Simulation summary

When MoTeO6 [No. 148] (temp. 600 K) is calculated with r2SCAN meta-GGA, the lattice thermal conductivity is 9.5 W/(m K), the isotopically pure lattice thermal conductivity is 9.5 W/(m K), the lattice thermal conductivity in 100 nm grains is 7.6 W/(m K), the lattice thermal diffusivity is 3.0 mm²/s, the isochoric heat capacity is 3.12 MJ/(m³ K) and the heat capacity weighted anharmonic linewidth percent of frequency is 4.1.

We ran r2SCAN meta-GGA on zircon-type neodymium vanadate (temp. 300 K) and found that its lattice thermal conductivity is 9.2 W/(m K), its isotopically pure lattice thermal conductivity is 9.3 W/(m K), its lattice thermal conductivity in 100 nm grains is 6.0 W/(m K), its lattice thermal diffusivity is 4.3 mm²/s, its isochoric heat capacity is 2.13 MJ/(m³ K) and its heat capacity weighted anharmonic linewidth percent of frequency is 1.9.

We ran r2SCAN+rVV10 on Ba2SrAl2As4 [No. 12] (temp. 300 K) and found that its lattice thermal conductivity (a) is 2.0 W/(m K), its lattice thermal conductivity (b) is 4.0 W/(m K) and its lattice thermal conductivity (c) is 1.8 W/(m K).

When MgS2 [No. 205] (temp. 300 K) is calculated with r2SCAN meta-GGA, the lattice thermal conductivity is 11 W/(m K), the isotopically pure lattice thermal conductivity is 12 W/(m K), the lattice thermal conductivity in 100 nm grains is 7.8 W/(m K), the lattice thermal diffusivity is 6.0 mm²/s, the isochoric heat capacity is 1.91 MJ/(m³ K) and the heat capacity weighted anharmonic linewidth percent of frequency is 1.0.

We ran r2SCAN meta-GGA on CdPdF6 [No. 148] (temp. 300 K) and found that its lattice thermal conductivity is 2.8 W/(m K), its isotopically pure lattice thermal conductivity is 2.8 W/(m K), its lattice thermal conductivity in 100 nm grains is 2.2 W/(m K), its lattice thermal diffusivity is 1.1 mm²/s, its isochoric heat capacity is 2.54 MJ/(m³ K) and its heat capacity weighted anharmonic linewidth percent of frequency is 4.0.

We ran r2SCAN meta-GGA on La3BeAlS7 [P63] (at 300 K) and found that its lattice thermal conductivity is 2.3 W/(m K), its isotopically pure lattice thermal conductivity is 2.3 W/(m K), its lattice thermal conductivity in 100 nm grains is 1.6 W/(m K), its lattice thermal diffusivity is 1.4 mm²/s, its isochoric heat capacity is 1.65 MJ/(m³ K) and its heat capacity weighted anharmonic linewidth percent of frequency is 2.5.

When Ba2MgGe2O7 [P-421m] (at 600 K) is calculated with r2SCAN meta-GGA, the lattice thermal conductivity (a) is 1.7 W/(m K), the lattice thermal conductivity (b) is 1.7 W/(m K) and the lattice thermal conductivity (c) is 1.2 W/(m K).

When NiIn2GeO6 [R3] (at 600 K) is calculated with r2SCAN+U, the lattice thermal conductivity (a) is 5.1 W/(m K), the lattice thermal conductivity (b) is 5.1 W/(m K) and the lattice thermal conductivity (c) is 4.8 W/(m K).

When Mg2HgS3 [No. 43] (temp. 300 K) is calculated with r2SCAN meta-GGA, the lattice thermal conductivity (a) is 1.7 W/(m K), the lattice thermal conductivity (b) is 1.9 W/(m K) and the lattice thermal conductivity (c) is 1.8 W/(m K).

When BaSrF2 [No. 166] (temp. 300 K) is calculated with r2SCAN meta-GGA (remark: metallic, and in good metals electrons carry most of the heat; the lattice part leaves out scattering by electrons, so may be too high), the lattice thermal conductivity (a) is 4.2 W/(m K), the lattice thermal conductivity (b) is 4.2 W/(m K) and the lattice thermal conductivity (c) is 4.8 W/(m K).

We ran r2SCAN+U on NiGa2O4 [Imma] (at 300 K) and found that its lattice thermal conductivity is 36 W/(m K), its isotopically pure lattice thermal conductivity is 36 W/(m K), its lattice thermal conductivity in 100 nm grains is 13 W/(m K), its lattice thermal diffusivity is 12 mm²/s, its isochoric heat capacity is 3.07 MJ/(m³ K) and its heat capacity weighted anharmonic linewidth percent of frequency is 1.1. Experimentally, NiGa2O4 (alloy, Fd-3m) has a thermal conductivity of 9 W/(m K) (film, 50 nm, 295 K, time-domain thermoreflectance).

We ran r2SCAN+rVV10 on ZnMnCr4Te8 [F-43m] (at 600 K) and found that its lattice thermal conductivity is 3.9 W/(m K), its isotopically pure lattice thermal conductivity is 4.0 W/(m K), its lattice thermal conductivity in 100 nm grains is 2.3 W/(m K), its lattice thermal diffusivity is 2.5 mm²/s, its isochoric heat capacity is 1.55 MJ/(m³ K) and its heat capacity weighted anharmonic linewidth percent of frequency is 2.2.

We ran r2SCAN+U on LaCrSbO6 [Cc] (at 600 K) and found that its lattice thermal conductivity (a) is 2.7 W/(m K), its lattice thermal conductivity (b) is 2.6 W/(m K) and its lattice thermal conductivity (c) is 2.2 W/(m K).

We ran r2SCAN meta-GGA on rubidium neodymium tetraphosphate (RbNdP4O12) [No. 15] (temp. 600 K) and found that its lattice thermal conductivity (a) is 0.98 W/(m K), its lattice thermal conductivity (b) is 0.95 W/(m K) and its lattice thermal conductivity (c) is 0.87 W/(m K).

When MgZrN2 [No. 62] (temp. 600 K) is calculated with r2SCAN meta-GGA, the lattice thermal conductivity (a) is 7.7 W/(m K), the lattice thermal conductivity (b) is 16 W/(m K) and the lattice thermal conductivity (c) is 6.6 W/(m K).

When KEuPdO3 [C2/m] (at 300 K) is calculated with r2SCAN meta-GGA, the lattice thermal conductivity (a) is 4.3 W/(m K), the lattice thermal conductivity (b) is 4.5 W/(m K) and the lattice thermal conductivity (c) is 1.4 W/(m K).

When SrCa3Se4 [No. 65] (temp. 300 K) is calculated with r2SCAN+rVV10, the lattice thermal conductivity (a) is 10 W/(m K), the lattice thermal conductivity (b) is 8.8 W/(m K) and the lattice thermal conductivity (c) is 11 W/(m K).

We ran r2SCAN meta-GGA on YPdAs [Pnma] (at 600 K) (remark: metallic, and in good metals electrons carry most of the heat; the lattice part leaves out scattering by electrons, so may be too high) and found that its lattice thermal conductivity is 1.0 W/(m K), its isotopically pure lattice thermal conductivity is 1.0 W/(m K), its lattice thermal conductivity in 100 nm grains is 0.88 W/(m K), its lattice thermal diffusivity is 0.49 mm²/s, its isochoric heat capacity is 2.13 MJ/(m³ K) and its heat capacity weighted anharmonic linewidth percent of frequency is 5.6.

When cobalt monogermanide (CoGe) [No. 62] (temp. 300 K) is calculated with r2SCAN meta-GGA, the lattice thermal conductivity is 16 W/(m K), the isotopically pure lattice thermal conductivity is 17 W/(m K), the lattice thermal conductivity in 100 nm grains is 11 W/(m K), the lattice thermal diffusivity is 5.6 mm²/s, the isochoric heat capacity is 2.91 MJ/(m³ K) and the heat capacity weighted anharmonic linewidth percent of frequency is 0.52.

We ran r2SCAN meta-GGA on YZrO3 [No. 5] (temp. 300 K) and found that its lattice thermal conductivity is 2.7 W/(m K), its isotopically pure lattice thermal conductivity is 2.7 W/(m K), its lattice thermal conductivity in 100 nm grains is 2.0 W/(m K), its lattice thermal diffusivity is 1.1 mm²/s, its isochoric heat capacity is 2.41 MJ/(m³ K) and its heat capacity weighted anharmonic linewidth percent of frequency is 3.8.

When Mn2HfSe6 [No. 12] (temp. 300 K) is calculated with r2SCAN+rVV10, the lattice thermal conductivity (a) is 2.5 W/(m K), the lattice thermal conductivity (b) is 12 W/(m K) and the lattice thermal conductivity (c) is 4.1 W/(m K).

We ran r2SCAN+U on gadolinium manganite (GdMnO3) [No. 62] (temp. 600 K) and found that its lattice thermal conductivity (a) is 2.6 W/(m K), its lattice thermal conductivity (b) is 3.6 W/(m K) and its lattice thermal conductivity (c) is 3.0 W/(m K).

We ran r2SCAN meta-GGA on magnesium molybdate (MgMoO4) [No. 63] (temp. 300 K) and found that its lattice thermal conductivity is 7.9 W/(m K), its isotopically pure lattice thermal conductivity is 8.1 W/(m K), its lattice thermal conductivity in 100 nm grains is 5.7 W/(m K), its lattice thermal diffusivity is 3.4 mm²/s, its isochoric heat capacity is 2.31 MJ/(m³ K) and its heat capacity weighted anharmonic linewidth percent of frequency is 1.7.

We ran r2SCAN+rVV10 on Sr3TeS2 [P-3m1] (at 300 K) and found that its lattice thermal conductivity is 4.7 W/(m K), its isotopically pure lattice thermal conductivity is 4.7 W/(m K), its lattice thermal conductivity in 100 nm grains is 3.2 W/(m K), its lattice thermal diffusivity is 3.6 mm²/s, its isochoric heat capacity is 1.31 MJ/(m³ K) and its heat capacity weighted anharmonic linewidth percent of frequency is 1.3.

We ran r2SCAN meta-GGA on GaZrSbO6 [No. 102] (temp. 300 K) and found that its lattice thermal conductivity (a) is 10 W/(m K), its lattice thermal conductivity (b) is 10 W/(m K) and its lattice thermal conductivity (c) is 11 W/(m K).

We ran r2SCAN+U on NiIrTeO6 [No. 163] (temp. 300 K) and found that its lattice thermal conductivity (a) is 11 W/(m K), its lattice thermal conductivity (b) is 11 W/(m K) and its lattice thermal conductivity (c) is 6.8 W/(m K).

When TaVO4 [No. 12] (temp. 300 K) is calculated with r2SCAN+U, the lattice thermal conductivity (a) is 13 W/(m K), the lattice thermal conductivity (b) is 20 W/(m K) and the lattice thermal conductivity (c) is 10 W/(m K).

When Mg2SiSe4 [No. 121] (temp. 300 K) is calculated with r2SCAN+rVV10, the lattice thermal conductivity (a) is 3.9 W/(m K), the lattice thermal conductivity (b) is 3.9 W/(m K) and the lattice thermal conductivity (c) is 5.4 W/(m K).

We ran r2SCAN meta-GGA on Zr2Se [No. 58] (temp. 600 K) (remark: metallic, and in good metals electrons carry most of the heat; the lattice part leaves out scattering by electrons, so may be too high) and found that its lattice thermal conductivity is 3.0 W/(m K), its isotopically pure lattice thermal conductivity is 3.1 W/(m K), its lattice thermal conductivity in 100 nm grains is 2.5 W/(m K), its lattice thermal diffusivity is 1.5 mm²/s, its isochoric heat capacity is 2.01 MJ/(m³ K) and its heat capacity weighted anharmonic linewidth percent of frequency is 1.1.

When YBiO3 [No. 62] (temp. 300 K) is calculated with r2SCAN meta-GGA, the lattice thermal conductivity is 4.7 W/(m K), the isotopically pure lattice thermal conductivity is 4.8 W/(m K), the lattice thermal conductivity in 100 nm grains is 3.2 W/(m K), the lattice thermal diffusivity is 2.0 mm²/s, the isochoric heat capacity is 2.34 MJ/(m³ K) and the heat capacity weighted anharmonic linewidth percent of frequency is 2.2.

We ran r2SCAN+rVV10 on Zn2SiTe4 [No. 121] (temp. 600 K) and found that its lattice thermal conductivity is 2.5 W/(m K), its isotopically pure lattice thermal conductivity is 2.6 W/(m K), its lattice thermal conductivity in 100 nm grains is 1.6 W/(m K), its lattice thermal diffusivity is 1.9 mm²/s, its isochoric heat capacity is 1.37 MJ/(m³ K) and its heat capacity weighted anharmonic linewidth percent of frequency is 2.6.

When Ba2CuGaS4 [No. 11] (temp. 300 K) is calculated with r2SCAN meta-GGA, the lattice thermal conductivity (a) is 0.71 W/(m K), the lattice thermal conductivity (b) is 0.74 W/(m K) and the lattice thermal conductivity (c) is 1.0 W/(m K).